{"formula": "KRb5Au2Br4", "sg": "C2/m", "xc": "DFT-r2SCAN", "shear modulus (VRH average) [GPa]": 6.66, "E_VRH [GPa]": 17.13, "Poisson's ratio (Voigt–Reuss–Hill average)": 0.286, "isotropic aggregate V_P [km/s]": 2.358, "transverse wave speed c_T in a polycrystalline solid [km/s]": 1.292}
{"formula": "In3Al4AsSb6", "sg": "R3m", "xc": "DFT-PBEsol", "volume [Å³ per atom]": 30.7}
{"formula": "C5H5ClIN", "sg": "P21/m", "case": "-0.75% uniaxial strain parallel to [001]", "xc": "rVV10", "strain energy [meV per atom]": 0.043, "σ (uniaxial, tension positive) [GPa]": -0.161}
{"formula": "Y2ScAlO6", "sg": "R-3", "case": "-0.8% uniaxial strain parallel to [0001]", "xc": "TPSS", "theoretical E_g^dir [eV]": 4.519}
{"formula": "GeAs4S7", "sg": "P-3m1", "case": "lattice fixed to that of GeSb4S7", "xc": "DFT-HSE06", "remark": "doubtful", "m_h* (harmonic average over directions) [m0]": 0.945}
{"formula": "Pt5SSe4Te5", "sg": "P3m1", "xc": "N12", "remark": "doubtful: it includes the strain energy of another functional's geometry", "formation enthalpy [eV atom⁻¹]": -0.31}
{"formula": "BaLaFeTaO6", "sg": "Cm", "case": "on the lattice of BaLaFeBiO6", "xc": "DFT-r2SCAN", "largest atomic spin magnetic moment [μB]": 3.659}
{"formula": "PdAu2Al4", "sg": "R-3m", "xc": "DFT-r2SCAN", "volumetric mass density [g cm⁻³]": 8.080, "mean nearest-neighbour distance [Å]": 2.560, "a [Å]": 3.984, "lattice parameter c [Å]": 27.28, "Al-site bond distance averaged over the first neighbor shell [Å]": 2.665}
{"formula": "ZnWO4", "sg": "P-1", "xc": "DFT-r2SCAN", "volume [Å³ per atom]": 11.0, "measured": "ZnWO4 (P2/c): volume = 11.03 Å³/atom (diffraction)"}
{"formula": "AuInGeSe2S2", "sg": "C2", "case": "+0.8% uniaxial strain parallel to [100]", "xc": "DFT-HSE06", "longest Ge bond length in the first coordination shell [Å]": 2.370, "mean transverse normal strain [%]": -0.163}
{"formula": "CO2-III", "case": "pressurized to 2 GPa", "xc": "HSE06+D3", "remark": "doubtful: two programs disagree under rVV10", "m_h* (harmonic average over directions) [m0]": 2.411}
{"formula": "Mn2Li5Ga", "sg": "Pbam", "xc": "DFT-PBEsol", "net magnetic moment μ [Bohr magnetons per atom]": 0.00}
{"formula": "gamma-TaNO", "case": "(100) in-plane biaxial strain of +0.8%", "xc": "DFT-r2SCAN", "strain energy [meV per atom]": 1.855, "average of the two in-plane principal stresses (tension taken as positive) [GPa]": 2.957}
{"formula": "KFeO3", "sg": "Pm-3m", "case": "lattice fixed to that of KOsO3", "xc": "DFT-r2SCAN", "mean nearest-neighbour distance [Å]": 2.102, "mean bond length between the Fe site and its 6 nearest neighbours [Å]": 1.941}
{"formula": "Ga6TeSe2S3", "sg": "P3m1", "case": "+1% uniaxial strain parallel to [1-100]", "xc": "BEEF-vdW", "remark": "doubtful: the cells may differ in a second way, such as a distortion that only some of them made, so their differences needn't come from the stated change", "strain energy [meV per atom]": 0.355}
{"formula": "ReO3-type ScF3", "case": "uniaxial strain ∥ [110]: -3%, transverse dimensions constant", "xc": "DFT (LDA)", "strain energy [meV per atom]": 8.911, "σ (uniaxial, tension positive) [GPa]": -5.399}
{"formula": "Pt3S2Se2Te2", "sg": "P3m1", "xc": "vdW-DF", "mean density of states in a window of roughly ±0.2 eV centred on E_F [states/eV per atom]": 0.362}
{"formula": "C6Al2Cl10N2S4", "sg": "P-1", "case": "-1% uniaxial strain parallel to [001]", "xc": "HSE06+D3", "a [Å]": 7.303, "b [Å]": 7.305, "lattice parameter c [Å]": 11.21, "volumetric mass density [g cm⁻³]": 1.911, "mean nearest-neighbour distance [Å]": 1.757, "shortest bond length from S to its first coordination sphere [Å]": 1.544, "measured": "C6Al2Cl10N2S4 (P-1): a = 7.202, b = 7.229, c = 11.284 Å (293 K, X-ray diffraction, on the paper's own axes)"}
{"formula": "Ta2Ru5", "sg": "R-3m", "xc": "r2SCAN+SOC", "mean density of states in a window of roughly ±0.2 eV centred on E_F [states/eV per atom]": 1.150}
{"formula": "Pd4Ag2Hg", "sg": "Immm", "xc": "DFT-r2SCAN", "theoretical band gap [eV]": 0.00}
{"formula": "CuSnSb2", "sg": "I-42d", "case": "+1.5% biaxial strain in the (001) plane", "xc": "DFT (LDA)", "mean density of states in a window of roughly ±0.2 eV centred on E_F [states/eV per atom]": 0.510}
{"formula": "FePtNi", "sg": "Amm2", "xc": "AM05", "net magnetic moment μ [Bohr magnetons per atom]": 1.28}
{"formula": "Mo4Cu3", "sg": "Fmmm", "case": "on the lattice of Mo4Ag3", "xc": "DFT-r2SCAN", "mean density of states in a window of roughly ±0.2 eV centred on E_F [states/eV per atom]": 0.786}
{"formula": "C10H8Br2Cl2Sb2Pt", "sg": "P-1", "xc": "r2SCAN+D3(BJ)", "volume [Å³ per atom]": 14.5}